When alpha-silver gallium oxide (+1.5% shear strain between [11-20] and [0001]) is calculated with DD-PBE0, the calculated band-gap energy is 2.14 eV. When unstrained AgGaO2 (α, delafossite, R-3m) is measured, the band gap is 2.38 eV. When orthorhombic GaZr₃ (Pmmn, No. 59) (on the lattice of Ti3Ga) is calculated with DFT-HSE06, the calculated band-gap energy is 0.00 eV. We ran DFT-HSE06 on monoclinic NbCrSr₂O₆ (C2/m, No. 12) (at 6 GPa) (remark: not the ground state) and found that its calculated band-gap energy is 3.17 eV. In the lab, NbCrSr2O6 (Fm-3m) at ambient pressure shows a band gap of 2.36 eV (diffuse reflectance). We ran HSE12+SOC on hexagonal scandium monosulfide (P6̄m2, No. 187) (on the lattice of ScSe) and found that its calculated band-gap energy is 0.00 eV. Experimentally, unstrained ScS (Fm-3m) has a band gap of 0 eV (metallic, no gap). We ran DFT-HSE06 on Au3Li (Pm-3m) and found that its calculated band-gap energy is 0.00 eV. When orthorhombic cuprous chromite (Cmcm, No. 63) (+3% uniaxial strain along [100]) is calculated with DFT-HSE06, the calculated band-gap energy is 3.23 eV. As measured, unstrained CuCrO2 (R-3m) has a band gap of 3.2 eV. We ran DFT-PBEsol on hexagonal Nb₄N₂PAs (P6̄m2, No. 187) and found that its calculated band-gap energy is 0.00 eV. We ran GLLB-SC on rhombohedral germanium carbide (R3̄m, No. 166) (+3% biaxial strain in the (10-10) plane) and found that its calculated band-gap energy is 0.73 eV. When tetragonal Pd₂CoCuAs₂ (P4̄m2, No. 115) is calculated with HISS (remark: doubtful: the cell isn't fully relaxed), the calculated band-gap energy is 0.00 eV. When Ti₂CSi MAX phase (+1.5% biaxial strain in the (0001) plane, other dimensions held) is calculated with SCAN, the calculated band-gap energy is 0.00 eV. When monoclinic Sc₂Au₂SeS₃ (Cm, No. 8) is calculated with DFT-HSE06, the calculated band-gap energy is 2.26 eV. When Ni6SnAs (P4/mmm) is calculated with DFT-HSE06, the calculated band-gap energy is 0.00 eV. When monoclinic CaSrBaS₃ (C2/m, No. 12) is calculated with DFT-HSE06, the calculated band-gap energy is 3.24 eV. When In2PSb (Cm) is calculated with evGW0@r²SCAN, the calculated band-gap energy is 0.47 eV. When orthorhombic AlGa₂PSb₂ (Imm2, No. 44) is calculated with HSE12, the calculated band-gap energy is 1.17 eV. When tetragonal AlFe₂Si (P4/mmm, No. 123) (-3.6% biaxial strain in the (100) plane, other dimensions held) is calculated with DFT-HSE06, the calculated band-gap energy is 0.00 eV.